Calculated properties

As measured, CdS (phase not stated) has an ionisation energy of 6.7 eV (single crystal, (110) face, 1x1 surface).
Q: What does HSE06@PBE give for a (110)-oriented surface of cubic CdS (space group F-43m, no. 216) (film thickness 12.6 Å)?
A: The E_vac − E_VBM is 6.67 eV.

When undoped SiO2 (hexagonal, P3121) is measured, the band gap is 8.9 eV (direct).
Q: What does GGA-PBEsol give for B substituting for Si in alpha-cristobalite SiO2 (space group P43212) (25% B)?
A: The computed widest band gap in the vicinity of the Fermi level is 5.484 eV and the computed energy separation between the highest filled and lowest empty states is 0.000 eV.

Task: estimate the GGA-PBE result for a Li_{i}^{0} center in ordered Sc0.75In0.25N (space group Pmmm, no. 47) (periodic cell with 32 atoms) (remark: doubtful).
Answer: net μ_spin per cell 0.132 Bohr magnetons and largest local magnetic moment (spin contribution) 0.010 Bohr magnetons

In experiments on CuCrS2 (R3m), the ordered moment is 2.37 μB (for Cr, by neutron diffraction).
Task: estimate the GGA-PBEsol result for CuCrS2 (copper chromium sulfide) (space group R3m, no. 160).
Answer: largest local magnetic moment (spin contribution) 2.815 Bohr magnetons